Computed values

We ran r2SCAN meta-GGA on PtLaSbO6 (No. 149) (-2.4% biaxial strain in the (10-10) plane, other dimensions held) and found that its calculated band gap is 2.86 eV.
When InS (indium monosulfide) (No. 58) (+2.25% shear strain between [010] and [100]) is calculated with DFT (PBEsol), the calculated band gap is 0.79 eV. Measurements on unstrained InS (orthorhombic, Pnnm) find a band gap of 1.9 eV.
When rhombohedral LaAlO3 (R-3c) (+2% biaxial strain in the (10-10) plane) is calculated with DFT (PBEsol), the calculated band gap is 3.77 eV. Experimentally, unstrained LaAlO3 (perovskite, R-3c) has a band gap of 5.6 eV.
We ran PBEsol+DMFT on Au2MnSc (No. 123) (remark: not the ground state) and found that its calculated band gap is 0.00 eV.
We ran HSE06 hybrid DFT on rock-salt CaO (Fm-3m) (-3.6% biaxial strain in the (110) plane, other dimensions held) and found that its calculated band gap is 5.19 eV. In the lab, unstrained CaO (rock-salt, Fm-3m) shows a band gap of 7.09 eV.
When CuRuSc2 (No. 225) is calculated with HSE06 hybrid DFT, the calculated band gap is 0.00 eV.
We ran HISS on CoZnC4N4Se4 (No. 82) and found that its calculated band gap is 4.07 eV.
When monoclinic barium bismuthate (No. 12) is calculated with HSE06 hybrid DFT, the calculated band gap is 0.92 eV.
When V2Ti2C3 (No. 12) is calculated with DFT (PBEsol), the calculated band gap is 0.00 eV.
We ran HSE06@PBE on GeO2 (I41/amd) and found that its calculated band gap is 4.16 eV. Experimentally, GeO2 (amorphous) has an optical gap of 5.6 eV (absorption edge, fused glass).
When Ti2Te (No. 194) is calculated with HSE06 hybrid DFT, the calculated band gap is 0.00 eV.
We ran HSE06 hybrid DFT on Si13C (Imm2) and found that its calculated band gap is 0.47 eV.
When Al6CuNiPt2 (No. 156) (on the lattice of Pt2NiAgAl6) is calculated with r2SCAN meta-GGA, the calculated band gap is 0.00 eV.
We ran HSE06 hybrid DFT on AlCu2Ti (No. 194) (-0.75% biaxial strain in the (0001) plane) and found that its calculated band gap is 0.00 eV.
When CSe2 (P42/mnm) (+2.25% shear strain between [110] and [001]) is calculated with HSE06+D3, the calculated band gap is 3.26 eV.
When HgCd2Se2Te (No. 156) is calculated with HSEsol, the calculated band gap is 0.29 eV.
We ran DD-r2SCANH on SiCl3At (No. 31) (on the lattice of SiBr3At) and found that its calculated band gap is 6.84 eV.
We ran DFT (PBEsol) on ULi4Cs2O6 (No. 164) and found that its calculated band gap is 2.15 eV.
When Bi2Sn8AsP3 (No. 6) is calculated with HSEsol+SOC, the calculated band gap is 0.00 eV.
When PdCo2Fe4Mn (No. 139) is calculated with HSEsol, the calculated band gap is 0.00 eV.
We ran OFR2 on Nb2B3 (No. 63) and found that its calculated band gap is 0.00 eV.
We ran r2SCAN meta-GGA on Ba2FeTaO6 (P4/mmm) (P4/mmm order with 67% unlike pairs) (remark: not the ground state) and found that its calculated band gap is 0.29 eV.
When La2ScInO6 (P21/c) (at 9 GPa) is calculated with r2SCANh, the calculated band gap is 5.59 eV.
We ran HSE06 hybrid DFT on bixbyite manganese(III) oxide (No. 206) (remark: doubtful: the run may have ended in a false, metastable or unconverged electronic or spin state) and found that its calculated band gap is 0.00 eV. In the lab, Mn2O3 (Ia-3) shows a band gap of 1.4 eV (film, optical absorptance).
When Sr2SBr2 (No. 166) is calculated with evGW0@r2SCAN, the calculated band gap is 6.00 eV.
We ran HSE06 hybrid DFT on CaPbTeO6 (P312) and found that its calculated band gap is 3.49 eV.
When W3TaS2Se6 (No. 187) is calculated with HSE06+D3(BJ), the calculated band gap is 0.00 eV.
When Ni3Pt2CoFe2 (No. 47) (at 4 GPa) is calculated with r2SCAN meta-GGA, the calculated band gap is 0.00 eV.
When Ge4RuP4 (No. 1) (-2.25% uniaxial strain along [100], other dimensions held) is calculated with r2SCAN meta-GGA, the calculated band gap is 1.29 eV.
When ZnRu3Hf4 (No. 123) is calculated with HSE03+SOC, the calculated band gap is 0.00 eV.
When Ni4Cu3Co (No. 123) is calculated with SCAN+rVV10, the calculated band gap is 0.00 eV.
When In4NSb3 (R3m) (at 6 GPa) is calculated with DFT (PBEsol), the calculated band gap is 0.00 eV.